Q: What does GGA-PBEsol give for IrNi₇Si₈ (Cm) (biaxially strained by +1% in the (001) plane)?
A: The longest Ir bond length in the first coordination shell is 2.748 angstrom and the ε_zz (z normal to the (001) plane) is -0.988 %.

Q: What does GGA-PBE give for rock-salt ScN (Fm-3m)?
A: The volume is 11.4 Å^3/atom.
In the lab, it shows a volume of 10.94 Å³/atom (diffraction).